| formula | symmetry | system | theory | remark | volume [Å³/atom] | experiment |
|---|---|---|---|---|---|---|
| MnP-type tungsten monophosphide | #62 | +2% (010) biaxial strain | r2SCAN | - | 14.9 | unstrained WP (Pnma): volume = 14.39 Å³/atom (diffraction) |
| NiSi | P4/nmm | - | LDA | - | 11.1 | NiSi (Pnma): volume = 12.09 Å³/atom (diffraction) |
| SnAgBaNaS4 | #82 | - | PET-OMat-S (machine-learned potential) | - | 26.5 | - |
| TiVWCo intermetallic | #44 | - | HSE06 | - | 13.6 | - |
| TiCo3 intermetallic | #166 | - | r2SCAN | doubtful | 11.5 | TiCo3 (Pm-3m): volume = 11.38 Å³/atom (diffraction) |
| AgC2SeSO6F6 | #1 | - | rVV10 | - | 14.4 | - |
| Mg2Cd3Te5 (magnesium cadmium telluride) | #119 | +0.8% [100] uniaxial strain | PET-OMat-S (machine-learned potential) | - | 35.7 | - |
| HfPd2Mg intermetallic | #194 | - | r2SCAN | - | 17.6 | - |
| HfTiAl2 intermetallic | #123 | - | r2SCAN+rVV10 | - | 17.2 | - |
| NbNi intermetallic | #129 | - | PBEsol | - | 14.1 | - |
| CsNaCl2 (cesium sodium chloride) | #129 | - | HSE06 | - | 33.9 | - |
| MgZn2O3 (magnesium zinc oxide) | #119 | pressurized to 15 GPa | rSCAN | - | 10.8 | - |
| Ti10CdIn | C2/m | -3% uniaxial strain along [100] | HSE12 | - | 17.6 | - |
| CsCa2TaO5 (cesium calcium tantalum oxide) | #71 | - | LDA | - | 14.4 | - |
| GeSi2 | #164 | pressurized to 1 GPa | SCAN | - | 20.6 | - |
| InNb4C2P | #187 | - | optB88-vdW | - | 14.9 | - |
| LaIr2B2 (lanthanum iridium boride) | #70 | - | TM | - | 15.1 | - |
| Sn3HfS3Se5 | #156 | - | r2SCAN+D3(BJ) | - | 24.8 | - |
| CdZn3S4 (cadmium zinc sulfide) | #38 | -0.8% (001) biaxial strain | r2SCAN | - | 20.8 | - |
| Ni2PdIn | P4/mmm | - | SevenNet-l3i5 (machine-learned potential) | - | 14.4 | - |
| PtAl4Ge (platinum aluminum germanide) | #123 | - | PBEsol | - | 17.7 | - |
| In2Y2Se3S3 | #1 | - | r2SCAN | - | 25.9 | - |
| TiNi4 intermetallic | #87 | - | EAM (force field) | - | 11.9 | - |
| GeSnS4 | #82 | - | HSE06 | - | 26.9 | - |